First-principles data

[PET-OMAD-S+D3(BJ) (machine-learned potential)] GaAl3B2N6 (Cm): shear modulus (VRH average) = 141.0 GPa, VRH Young's modulus = 353.5 GPa, Poisson's ratio from the Hill-averaged bulk and shear moduli = 0.253, empirical Vickers hardness estimate = 21.30 GPa, polycrystalline longitudinal elastic wave velocity vl = 10.30 km/s, polycrystalline transverse sound velocity = 5.923 km/s
[DFT-PBE] Mn2NiZn (P4/mmm), (110) surface, 4.1 Å film: net magnetic moment μ = 2.08 μB per atom
[DFT-PBE] CaF2-type CoSi₂(111), 15.3 Å film (remark: doubtful: it includes the strain energy of another functional's geometry): surface formation energy = 1.52 J m⁻²
[DFT-PBE] GeSi₂N₄ (Imma), neutral germanium-on-silicon antisite defect (4-fold site), 28-atom cell: computed widest band gap in the vicinity of the Fermi level = 2.109 eV, computed E_LUMO − E_HOMO = 2.109 eV
[PET-OMat-S (machine-learned potential)] Ge₂BiSbTe₅ (Cm): enthalpy of formation = -0.10 eV per atom
[DFT-PBE] TiSnS₄ (Imma): lattice parameter a = 6.982 Å, b = 7.424 Å, unit cell dimension c = 10.38 Å, calculated density = 3.641 g/cc, avg. NN distance rNN = 2.482 Å, shortest nearest-neighbor distance = 2.444 Å
[HSE06@PBE] orthorhombic tridymite (SiO₂) (C222₁), (110) slab, 13.0 Å film: VBM depth below vacuum = 8.26 eV [lab value: SiO2 (amorphous): ionisation energy 9.4 eV]
[DFT-PBEsol] Fe₂CoNi(110) (P4/mmm), 8.1 Å film: work function φ = 4.87 eV
[DFT-PBEsol] TiMnO3 (R3c), neutral Ti vacancy, 40-atom cell, from the pure elements: formation energy E_f = 5.34 eV
[optB88-vdW] rhombohedral LaAlO₃ (R-3c): enthalpy of formation = -3.68 eV per atom [lab value: formation enthalpy -1801.6 kJ/mol (perovskite, 298 K)]
[r2SCAN+D3(BJ)] Mo₃Se₅Te (Cm), 2D sheet, 2 layers (remark: doubtful): electron affinity χ = 3.77 eV
[PET-OMat-S (machine-learned potential)] WMo2TaN4 (P-6m2), neutral N vacancy (next to 3 Mo and 3 Ta), 32-atom cell, from the pure elements: formation energy E_f = 2.98 eV
[r2SCAN+rVV10] NiPS₃ (C2/m), 2D sheet, 1 layer (remark: not the ground state): electron affinity χ = 4.85 eV
[DFT-PBEsol] CdMnTe2 (P-3m1), (11-20) surface, 4.1 Å film: VBM depth below vacuum = 4.98 eV
[DFT-r2SCAN] Hf₂CoCuGe₂(11-20) (R3m), 6.2 Å film: work function φ = 4.32 eV
[optB86b-vdW] 3R-MoS₂, 2D sheet, 4 layers: hole effective mass (harmonic mean over directions) = 0.699 m₀
[DFT-PBE] ordered Ge₀.₅Si₀.₅O₂ (P2₁/c), neutral oxygen vacancy (next to 1 Ge and 2 Si), 36-atom cell, from the pure elements (remark: doubtful: it includes the strain energy of another functional's geometry): formation energy E_f = 4.79 eV
[DFT-PBEsol] CuIrAl (Pmmm), Ag substituting for Cu, 1 in 8: electronic DOS in a window of about ±0.4 eV centered on the Fermi energy = 0.357 states/eV per atom
[DFT-r2SCAN] Re₂C (P6₃/mmc): lattice parameter a = 2.847 Å, unit cell dimension c = 9.840 Å [lab value: a = 2.842, c = 9.858 Å (powder XRD)]
[DFT (LDA)] γ-InSe, 2D sheet, 1 layer: electron affinity χ = 4.46 eV [lab value: InSe (layered, R3m): electron affinity 4.45 eV (few layers)]
[DFT-PBE] LuCuS2 (P3m1), (11-20) surface, 3.8 Å film: VBM depth below vacuum = 5.04 eV
[DFT-PBE] Cd₂P₃Cl(001) (C2/c), 15.1 Å film: avg. NN distance rNN = 2.412 Å, height difference between the highest and lowest nuclei in the film = 14.17 Å, shortest nearest-neighbor distance = 2.173 Å
[DFT-PBE] MgZn2O3 (Cm): enthalpy of formation = -1.77 eV per atom
[RPBE] W₄BO(100) (I-4m2), 6.5 Å film (remark: doubtful: it includes the strain energy of another functional's geometry): surface formation energy = 1.73 J m⁻²